Calculated properties

vdW-DF3-opt1 run on Au2TeS (Cmc21) finished: density of states within about 0.4 eV of the Fermi level = 0.228 states/eV per atom
HISS run on TiMg (P4/nmm) finished: lowest optical phonon at the zone centre (negative if imaginary) = 133.3 cm⁻¹
HSE06 hybrid DFT run on In2O3S3Si2 (P1) finished: lattice constant a = 5.534 Å, lattice constant b = 5.722 Å, lattice constant c = 6.152 Å, density = 4.144 g/cm³, mean distance to the nearest neighbour = 1.909 Å, shortest distance from Si to its first shell of neighbours = 1.628 Å
HSE06 hybrid DFT run on GaAlB2N4 (Pm), +1.5% biaxial strain in the (010) plane finished: volume = 8.3 Å³/atom
HSE06+D3(BJ) run on zirconium tin platinum selenide Zr2SnPtSe8 (P3m1) finished: computed band gap = 0.20 eV
LDA (VWN) run on intermetallic ZrNbZn6 (P4/mmm) finished: computed band gap = 0.00 eV
r2SCAN meta-GGA run on rubidium gallium hydride Rb2GaH5 (I4mm) finished: static dielectric constant = 5.8
DFT-LDA run on L12 NbRh3, (111) in-plane biaxial strain of -2% finished: density of states within about 0.2 eV of the Fermi level = 0.548 states/eV per atom, mean Fermi velocity = 5.378 10⁵ m/s
r2SCAN meta-GGA run on magnesium zinc indium oxide MgZn2In2O6 (R3m), +2% (11-20) biaxial strain, out-of-plane dimension fixed finished: static dielectric constant = 12.6
GGA-PBEsol run on intermetallic LaPd4Cu (Cmmm) finished: density of states within about 0.2 eV of the Fermi level = 0.508 states/eV per atom, shear modulus (Hill average) = 51.44 GPa, Young's modulus (Hill average) = 137.9 GPa, Drude plasma energy (mean over directions) = 3.999 eV, resistivity times mean free path, ρλ (mean over directions) = 15.11 10⁻¹⁶ Ω m², Poisson's ratio (Hill average) = 0.340
LAK run on cesium thallium barium bromide CsTlBa2Br6 (R3) finished: mean electron effective mass = 1.02 m_e
revTPSS run on CsCl-type AlRu finished: volume = 13.3 Å³/atom; vs measured: volume = 13.39 Å³/atom (diffraction)
EAM (force field) run on NiAu (P4/nmm), at 2 GPa (remark: doubtful: it relaxed to a cell whose proportions differ from the given one's by over 8%) finished: volume = 13.8 Å³/atom
DFT-LDA run on yttrium aluminum indium fluoride YAlIn2F8 (P-1) finished: formation energy = -3.27 eV/atom
HSE03 run on intermetallic FePt2Ni (P4/mmm), (001) in-plane biaxial strain of -0.5% finished: density of states within about 0.2 eV of the Fermi level = 0.318 states/eV per atom, spin polarisation near the Fermi level = -43.28 %, largest spin moment on one atom = 3.736 μB, energy relative to the unstrained cell = 0.680 meV/atom, mean in-plane stress, positive in tension = -1.597 GPa
SevenNet-0 (machine-learned potential) run on MgSi2 (R-3m) finished: formation energy = 0.08 eV/atom
r2SCAN meta-GGA run on chalcopyrite CuGaTe2 (I-42d), +1.5% uniaxial strain along [110] finished: computed band gap = 0.68 eV; vs measured: CuGaTe2 (I-42d): band gap = 1.24 eV (300 K, p-type)
DFT-LDA run on zirconium selenide ZrSe5 (Cmcm) (remark: doubtful: it includes the strain energy of another functional's geometry) finished: formation energy = -0.70 eV/atom
GGA-PBEsol run on V2MoCr (F-43m) finished: bulk modulus = 239 GPa
HSE06 hybrid DFT run on CsNa2LaI6 (R3) finished: computed band gap = 4.46 eV
MS-PBEl run on barium palladium gold phosphide Ba2PdAuP2 (P-6m2) finished: volume = 25.2 Å³/atom
r2SCAN meta-GGA run on AlAsB5P5 (Pm) (remark: without LO-TO splitting) finished: highest zone-center phonon frequency = 764 cm-1
r²SCAN+rVV10 run on yttrium hafnium antimonide YHfSb (I4/mmm) finished: density of states within about 0.4 eV of the Fermi level = 0.874 states/eV per atom
GGA-PBEsol run on beryllium zinc cadmium sulfide BeZn2CdS4 (P-42m) finished: mean electron effective mass = 0.21 m_e
HSE06 hybrid DFT run on GaAlB2P4 (Amm2) finished: lattice constant a = 3.483 Å, lattice constant b = 6.960 Å, lattice constant c = 10.37 Å, density = 3.201 g/cm³, mean distance to the nearest neighbour = 2.112 Å, shortest distance from P to its first shell of neighbours = 2.048 Å
r2SCAN meta-GGA run on potassium tin bromide K2SnBr4 (C2/m) finished: volume = 35.3 Å³/atom
r2SCAN meta-GGA run on LaS3TeTl2Y (Pm) finished: hole mass (harmonic mean over directions) = 0.453 m_e, highest zone-centre vibration of the computed cell = 252.3 cm⁻¹, energy of mixing from LaYTl2S4 and LaYTl2Te4 in the P2/m structure = 22.96 meV/atom
HSE06 hybrid DFT run on 2H-MoTe2, +2% (0001) biaxial strain, out-of-plane dimension fixed finished: computed band gap = 1.03 eV; vs measured: MoTe2 (P63/mmc): band gap = 0.85 eV (ionic gate spectroscopy)
optPBE-vdW run on S2SeZn3 (R3m), (0001) in-plane biaxial strain of +1.5% finished: computed band gap = 1.38 eV
PET-OMat-S (machine-learned potential) run on intermetallic Ba2Ni3 (P-3m1) finished: lowest optical phonon at the zone centre (negative if imaginary) = 28.73 cm⁻¹
HSE06 hybrid DFT run on YSc2Ni3 (P4/mmm), on the lattice of YSc2Pd3 finished: density of states within about 0.2 eV of the Fermi level = 0.605 states/eV per atom
GGA-PBEsol run on copper oxide Cu3O (P-31m), pressure: 12 GPa finished: lowest optical phonon at the zone centre (negative if imaginary) = 108.8 cm⁻¹